First-principles data

trigonal CdMgTe2 (P3m1, trigonal)
functional: GGA-PBE
remark: doubtful
orientationally averaged electronic relative permittivity εr,∞: 6.871

orthorhombic In4FeLa (Pmma, orthorhombic)
functional: GGA-PBE
mean atomic volume: 23.5 Å³ per atom

GaCsS2-mC16 (C2/c, monoclinic), (001) plane strained biaxially by +1.2%
functional: RPBE
energy relative to the unstrained structure: 0.524 meV atom⁻¹
average in-plane stress (σxx + σyy)/2 (tensile > 0): 0.183 GPa

orthorhombic Hf2ScKO6 (Pmm2, orthorhombic)
functional: PET-OMat-S (machine-learned potential)
remark: without LO-TO splitting
ω_max(Γ): 754 1/cm

trigonal In2SeS (P3m1, trigonal)
functional: LDA
remark: without LO-TO splitting
ω_max(Γ): 284 1/cm

tetragonal ZrGeO4 (P4/nbm, tetragonal)
functional: GGA-PBE
mean atomic volume: 10.7 Å³ per atom
experiment: ZrGeO4 (I41/a): volume 10.41 Å³/atom (diffraction)

tetragonal MoHfK2S6 (P4/mmm, tetragonal), at p = 6 GPa
functional: r²SCAN
remark: doubtful
mean density of states in a window of roughly ±0.2 eV centred on EF: 0.378 states/eV per atom

tetragonal AuCs2SbI6 (P4/mmm, tetragonal)
functional: LDA
remark: doubtful
mean density of states in a window of roughly ±0.2 eV centred on EF: 0.134 states/eV per atom

rhombohedral BiSbSeTe2 (R3m, rhombohedral), at p = 6 GPa
functional: PBE+D3(BJ)
remark: without LO-TO splitting
ω_max(Γ): 185 1/cm

trigonal Pd3Co2Au4Sb3 (P3m1, trigonal)
functional: GGA-PBE
theoretical band gap: 0.00 eV

h-MgO (P63/mmc)
functional: LDA
mean atomic volume: 10.9 Å³ per atom
experiment: MgO (Fm-3m): volume 9.34 Å³/atom (296 K, diffraction)

cubic NbTi3 (Pm-3m, cubic)
functional: PET-OMAD-S (machine-learned potential)
mean atomic volume: 16.9 Å³ per atom

orthorhombic VGaCs4As4 (I222, orthorhombic), (010) plane strained biaxially by -1.2%
functional: GGA-PBEsol
magnetic moment: 0.00 μ_B/atom

1T-HfSe2 (P-3m1, trigonal)
functional: HSE03
theoretical direct band gap: 1.938 eV
experiment: smallest direct gap 2.02 eV (1T, reflectivity)

GeS2-II, (110) plane strained biaxially by -0.5%
functional: PBE+D3(BJ)
hole effective mass (harmonic mean over directions): 0.572 m0
energy relative to the unstrained structure: 0.202 meV atom⁻¹
average in-plane stress (σxx + σyy)/2 (tensile > 0): -0.264 GPa

tetragonal WHfO4 (I-4m2, tetragonal)
functional: CHGNet 0.3.0 (machine-learned potential)
remark: doubtful: it relaxed to a cell whose proportions differ from the given one's by over 8%
incompressibility: 137 GPa

cubic SnAgNi2 (Fm-3m, cubic)
functional: GGA-PBE
mean atomic volume: 14.8 Å³ per atom

PdCoNi2 (F-43m)
functional: GGA-PBEsol
mean density of states in a window of roughly ±0.2 eV centred on EF: 1.393 states/eV per atom
average vF: 2.118 10⁵ m/s
spin polarisation of the electronic states near the Fermi level: -77.10 %
largest local spin magnetic moment μ_spin: 2.018 μB

hexagonal MoWS2Se2 (P-6m2, hexagonal), (0001) plane strained biaxially by -1%
functional: rev-vdW-DF2
energy relative to the unstrained structure: 3.049 meV atom⁻¹
average in-plane stress (σxx + σyy)/2 (tensile > 0): -2.558 GPa

In5AlAs6 (P-4m2), at 6 GPa
functional: GLLB-SC
hole effective mass (harmonic mean over directions): 0.124 m0

NbSiC2 (P3m1)
functional: PET-OMAD-S (machine-learned potential)
remark: without LO-TO splitting
ω_max(Γ): 789 1/cm

TeMoO6 (P4mm)
functional: GGA-PBEsol
remark: without LO-TO splitting
ω_max(Γ): 956 1/cm

orthorhombic CuCoFe2 (Pmmm, orthorhombic)
functional: GGA-PBEsol
mean density of states in a window of roughly ±0.4 eV centred on EF: 1.045 states/eV per atom
spin polarisation of the electronic states near the Fermi level: -25.17 %
largest local spin magnetic moment μ_spin: 2.414 μB

fluorite CdF2 (Fm-3m)
functional: LDA
remark: without LO-TO splitting
ω_max(Γ): 322 1/cm
experiment: highest zone-centre phonon 315 cm⁻¹ (300 K, Raman scattering)